| Crystal | Symmetry | System | Functional | Remark | Result | measured |
|---|---|---|---|---|---|---|
| LaLuO$_{3}$ | No. 156 | +2% uniaxial strain along [0001], other dimensions held | DFT-r2SCAN | - | theoretical smallest direct gap 4.873 eV | unstrained LaLuO3 (perovskite, Pnma): optical gap = 5.6 eV |
| zinc-blende Si$_{0.5}$Ge$_{0.5}$ | - | -1% biaxial strain in the (001) plane | DFT-r2SCAN | - | lowest optical phonon at the zone centre (negative if imaginary) 419.6 cm⁻¹ | - |
| TaWS4 | P-6m2 | -0.5% biaxial strain in the (0001) plane | PBE+D3(BJ) | - | volume 17.9 Å³ per atom | - |
| FeCoPt | Imm2 | - | LAK | - | density of states within about 0.2 eV of the Fermi level 0.678 states/eV per atom; mean Fermi velocity 3.807 10⁵ m/s; spin polarisation near the Fermi level -64.50 %; largest spin moment on one atom 3.126 μB | - |
| Zn$_{3}$Au$_{3}$Si$_{2}$ | No. 47 | at 8 GPa | DFT-PBEsol | - | lattice constant a 3.975 Å; lattice constant b 3.936 Å; lattice constant c 7.532 Å; density 11.88 g/cm³; mean distance to the nearest neighbour 2.711 Å; mean distance from the Au site to its 12 nearest neighbours 2.758 Å | - |
| cubic perovskite BaZrO$_{3}$ | - | started as R3m | DFT-PBEsol | - | theoretical band gap 3.17 eV | optical gap = 4.76 eV (assuming an indirect gap, at an unstated temperature, from a Tauc plot of transmission, on a single crystal) |
| Mg$_{16}$La$_{6}$CrCd$_{6}$ | No. 225 | - | DFT-PBE | - | formation energy -0.16 eV per atom | - |
| NbReS2Se2 | P-6m2 | -1.5% biaxial strain in the (0001) plane | r²SCAN+D3(BJ) | - | density of states within about 0.2 eV of the Fermi level 0.710 states/eV per atom; energy relative to the unstrained cell 7.056 meV/atom; mean in-plane stress, positive in tension -3.764 GPa | - |
| cubic SnTe | - | - | DFT-r2SCAN | - | density 6.329 g/cm³; mean distance to the nearest neighbour 3.185 Å; lattice constant a 6.370 Å; mean distance from the Sn site to its 6 nearest neighbours 3.185 Å | density = 6.44 g/cm³, a = 6.313 Å (fcc, 298 K) |
| BiSbNi$_{2}$O$_{6}$ | No. 146 | - | PBE+U | - | volume 12.3 Å³ per atom | - |
| ZrSe2 | P-3m1 | -2% uniaxial strain along [1-100] | MACE-MPA-0+D3(BJ) (machine-learned potential) | - | lowest optical phonon at the zone centre (negative if imaginary) 133.8 cm⁻¹ | - |
| 2H-SiC | No. 186 | at 10 GPa | DFT-PBEsol | - | lowest optical phonon at the zone centre (negative if imaginary) 251.4 cm⁻¹; mean electronic relative permittivity 7.026 | SiC (2H, P63mc) at ambient pressure: electronic permittivity = 6.84 (along c) |
| CeSnO4 | C2/c | - | SevenNet-0 (machine-learned potential) | - | lowest optical phonon at the zone centre (negative if imaginary) 103.0 cm⁻¹ | - |
| SrHfO$_{3}$ | No. 127 | - | MACE-MPA-0 (machine-learned potential) | - | energy relative to the Pm-3m structure -21.72 meV/atom | - |
| LiH | No. 225 | - | DFT-PBEsol | without LO-TO splitting | highest zone-center phonon frequency 622 cm⁻¹ | highest zone-centre phonon = 592.4 cm⁻¹ |
| Mg$_{2}$HgSeTe$_{2}$ | No. 156 | - | DFT-PBEsol | - | elastic Debye temperature 168.4 K | - |
| ordered Ge$_{0.5}$Si$_{0.5}$O$_{2}$ | No. 4 | - | PET-OMat-S+D3(BJ) (machine-learned potential) | - | volume 14.1 Å³ per atom | - |
| CdSiMoO$_{6}$ | No. 149 | +2.4% uniaxial strain along [1-100] | PET-OMat-S+D3(BJ) (machine-learned potential) | - | energy relative to the unstrained cell 4.160 meV/atom; uniaxial stress, positive in tension 4.877 GPa | - |
| Ti$_{8}$BiO$_{7}$ | No. 65 | -1.2% biaxial strain in the (001) plane | DFT-PBE | - | longest distance from Ti to its first shell of neighbours 2.088 Å; strain normal to the (001) plane 0.800 % | - |
| VOSe | Cmmm | - | DFT-PBEsol | - | net magnetic moment 0.33 μB per atom | - |
| Tl2SiF6 | Fm-3m | - | SCAN | - | formation energy -2.79 eV per atom | - |
| BaAl$_{2}$ZrO$_{6}$ | No. 155 | - | r²SCANh | - | theoretical smallest direct gap 4.393 eV | - |
| ordered CdSe$_{0.2}$Te$_{0.8}$ | No. 160 | - | DFT-PBEsol | - | lattice constant a 4.538 Å; lattice constant c 55.48 Å; density 5.797 g/cm³; mean distance to the nearest neighbour 2.757 Å; shortest distance from Cd to its first shell of neighbours 2.640 Å; longest distance from Cd to its first shell of neighbours 2.817 Å | - |
| Na$_{2}$AgSbO$_{4}$ | No. 187 | - | revPBE | - | formation energy -0.89 eV per atom | - |
| GeSi$_{2}$ | No. 156 | -2% uniaxial strain along [0001] | DFT-PBEsol | - | lattice constant a 3.917 Å; lattice constant c 9.357 Å; density 3.440 g/cm³; mean distance to the nearest neighbour 2.360 Å; shortest distance from Ge to its first shell of neighbours 2.376 Å; longest distance from Ge to its first shell of neighbours 2.391 Å | - |
| MoNbS$_{2}$Se$_{2}$ | No. 187 | - | DFT-r2SCAN | doubtful: it includes the strain energy of another functional's geometry | formation energy -0.97 eV per atom | - |
| arsenolamprite (As) | - | - | PBE+D3(BJ) | without LO-TO splitting | highest zone-center phonon frequency 252 cm⁻¹ | highest zone-centre phonon = 257.9 cm⁻¹ (orthorhombic black-phosphorus type, polarised Raman spectroscopy) |
| ordered NbS$_{1.5}$Se$_{0.5}$ | No. 156 | - | rev-vdW-DF2 | - | formation energy -1.12 eV per atom | - |
| BaTiO3 | Amm2 | +1% biaxial strain in the (001) plane | PET-OMAD-S (machine-learned potential) | - | energy relative to the unstrained cell 2.563 meV/atom; mean in-plane stress, positive in tension 3.147 GPa | - |
| TaNbC2 | P3m1 | on the lattice of TaNbN2 | DFT-PBEsol | - | mean distance to the nearest neighbour 2.036 Å; mean distance from the C site to its 4 nearest neighbours 2.046 Å | - |
| Nb2MoVO8 | Cmm2 | - | DFT-PBE | not the ground state; doubtful: the run may have ended in a false, metastable or unconverged electronic or spin state | net magnetic moment 0.01 μB per atom | - |
| NbTiO4 | Pmn21 | - | PET-MAD-S 1.6 (machine-learned potential) | - | volume 11.1 Å³ per atom | - |